Computed values

Formula  Space group  System  Theory  Remark  Result  observed
BiSbSe₃  No. 160  2D form, 3 layers  hybrid DFT (HSE06)  doubtful  ionization energy 5.4 eV  -
MoSeTe  No. 62  -  rVV10  -  volume per atom 24 Å³/atom  -
CoNi₃GeSi₃  No. 44  -  MACE-MPA-0 (machine-learned potential)  -  E_f -0.4 eV/atom  -
PdNiGeSi  Pmn21  -  MACE-MPA-0 (machine-learned potential)  without LO-TO splitting  highest phonon wavenumber at q = 0 (without LO–TO splitting) 371 1/cm  -
sinoite (disilicon dinitride oxide)  -  (110) facet, 18.9 Å film  PBE+D3(BJ)  -  ionization energy 6.7 eV  -
TiPtSe₃Te  No. 8  2D form, 4 layers  PBE+D3(BJ)  -  density of states within about 0.2 eV of the Fermi energy 0.262 states/eV per atom  -
W₂MoReSe₇S  -  2D form  DFT (r2SCAN)  doubtful: it includes the strain energy of another functional's geometry  E_f -0.5 eV/atom  -
ordered InTe₀.₂₅Se₀.₃₇₅S₀.₃₇₅  No. 156  -  PET-OMat-S+D3(BJ) (machine-learned potential)  -  E_f -0.5 eV/atom  -
CoNiGeSi  No. 4  (100) facet, 4.5 Å film  DFT (r2SCAN)  doubtful: it includes the strain energy of another functional's geometry  surface energy 1.4 J m-2  -
NbN (niobium mononitride)  -  (101̄0)-oriented film, about 8 Å thick  PW91  -  density of states within about 0.2 eV of the Fermi energy 0.469 states/eV per atom  -
C (carbon)  No. 166  -  rVV10  doubtful: the cell's symmetry or starting geometry may have kept it from a lower structure  volume per atom 9 Å³/atom  C (Fd-3m): volume = 5.67 Å³/atom (323 K, diffraction)
ordered W₀.₅Mo₀.₅SeTe  No. 156  substitutional tantalum impurity at the tungsten site, 1 in 4  DFT (r2SCAN)  -  calculated maximum bandgap in the neighbourhood of the Fermi energy 0.596 eV; calculated E_LUMO − E_HOMO 0.000 eV  -
cubic caesium niobate  -  -  MACE-MPA-0 (machine-learned potential)  -  modulus of rigidity (Hill average) 100.2 GPa; isotropic Young's modulus in the Voigt–Reuss–Hill (VRH) scheme 248.9 GPa; elastic stiffness coefficient c11 296.0 GPa; elastic stiffness coefficient c12 93.40 GPa; elastic stiffness coefficient c44 99.40 GPa; Poisson's ratio (Voigt–Reuss–Hill average) 0.242  -
cuprite (copper(I) oxide)  -  neutral fluorine interstitial, 24-atom cell  DFT-PBE  doubtful: the moment doesn't fit the electron count, so bands are partly filled on this k-mesh  total magnetization of the cell 0.713 Bohr magnetons; largest atomic spin magnetic moment 0.087 Bohr magnetons  -
alpha-stannous oxide  No. 129  substitutional antimony impurity at the tin site, 25% Sb  optB88-vdW  -  density of states within about 0.4 eV of the Fermi energy 0.201 states/eV per atom  -
ordered Ba₀.₂Sr₀.₈O  No. 71  (010) facet, 5.2 Å film  DFT-PBEsol  -  electron affinity (EA) 1.2 eV  -